With PBEsol, we obtain for chalcopyrite MgGeAs₂ an E_f of -0.23 eV atom⁻¹. With HSE06, we obtain for Ca₅Cd (P4/mmm, no. 123) a mean density of states in a window of roughly ±0.4 eV centred on EF of 0.765 states/eV per atom and a max. Γ phonon freq. (computed cell) of 165.2 cm⁻¹. Calculations on YTiBr6 (R3) with rVV10 yield an E_f of -1.83 eV atom⁻¹. Calculations on Lu2OSeF2 (R-3m) (on the lattice of La2OSeF2) with SevenNet-l3i5 (machine-learned potential) (remark: without LO-TO splitting) yield a highest phonon wavenumber at q = 0 (without LO–TO splitting) of 497 cm⁻¹. With PBEsol, we obtain for YHfPt₄Al₂ (P-6m2, no. 187) (remark: without LO-TO splitting) a highest phonon wavenumber at q = 0 (without LO–TO splitting) of 325 cm⁻¹. Calculations on BaCaBiSbO₆ (R3, no. 146) with PBEsol yield a mean atomic volume of 14.8 Å³ per atom. Calculations on In2GaAsP2 (Imm2) with r²SCAN yield an E_f of -0.41 eV atom⁻¹. Calculations on Al₃N₂P (P3m1, no. 156) with HISS (remark: doubtful) yield a calculated band gap Eg of 0.40 eV. Calculations on La2PtAu (P4/mmm) with PET-OMat-S (machine-learned potential) yield a B0 of 73 GPa. Calculations on Ta₄Cr₃ (P6/mmm, no. 191) (+1.2% uniaxial deformation along [0001]) with HSE06 (remark: without LO-TO splitting) yield a highest phonon wavenumber at q = 0 (without LO–TO splitting) of 311 cm⁻¹. Calculations on antiperovskite Mn3AgN (Pm-3m) with PBEsol (remark: not the ground state) yield a mean density of states in a window of roughly ±0.2 eV centred on EF of 0.928 states/eV per atom, a spin polarization near the Fermi level of -16.11 % and a maximum atom-resolved spin moment of 2.260 Bohr magnetons. Experimentally, it has an ordered moment of 3.1 μB (for Mn, at 4.2 K). Calculations on Hf₂TaNbC₄ (Pmm2, no. 25) with PBEsol yield a Debye temperature (elastic) of 605.5 K.